Within PET-OMat-S (machine-learned potential), a nanosheet of WSSe (remark: without LO-TO splitting) is found to have a top zone-centre optical mode of 410 cm-1.
HgCd3Zn3Se7 in R3m was studied in PET-OMAD-S (machine-learned potential), where its formation enthalpy equals -0.5 eV/atom.
Within TPSS, TaAg in Cmmm is found to have a DOS near EF (about ±0.2 eV) of 0.663 states/eV per atom and an average electron speed at the Fermi level of 5.669 10⁵ m/s.
AuCu5Sn6 in P-3m1 (-0.75% uniaxial strain along [0001]) was studied in GGA-PBEsol, where its DOS near EF (about ±0.4 eV) equals 0.321 states/eV per atom, its strain energy equals 0.555 meV/atom and its uniaxial stress (tension positive) equals -1.080 GPa.
Within PBEsol+D3, AlN (aluminum nitride) in Fm-3m (+1% uniaxial strain along [111]) is found to have a calculated lowest direct bandgap of 5.649 eV. In experiments on AlN (F-43m), the smallest direct gap is 5.93 eV (film, spectroscopic ellipsometry).
WReS3Te in P3m1 was studied in LDA, where its DOS near EF (about ±0.2 eV) equals 0.477 states/eV per atom and its largest on-site spin moment equals 0.000 μ_B.
ZrN in P63/mmc (-1% biaxial strain in the (11-20) plane) was studied in GGA-PBEsol, where its volume per atom equals 12 Å³ per atom. As measured, unstrained ZrN (Fm-3m) has a volume of 11.99 Å³/atom (diffraction).
Within vdW-DF-cx, MgCdSe2 in R-3m is found to have a formation enthalpy of -0.9 eV/atom.
ordered Zr0.2Ti0.8N in Immm was studied in GGA-PBEsol, where its formation enthalpy equals -1.9 eV/atom.
Within GGA-PBEsol, alpha-nickel(II) sulfide (-2.4% biaxial strain in the (0001) plane) is found to have a lowest optical phonon frequency at Γ (imaginary shown as negative) of 126.3 cm-1.
Cs2RbBiF6 in Fm-3m (on the lattice of Cs2RbYF6) was studied in GGA-PBE, where its mean nearest-neighbour (NN) spacing equals 2.542 Å and its average distance from the Bi site to its 6 nearest neighbors equals 2.264 Å.
InGaNAs in R3m was studied in LAK (remark: doubtful: it includes the strain energy of another functional's geometry), where its formation enthalpy equals -0.3 eV/atom.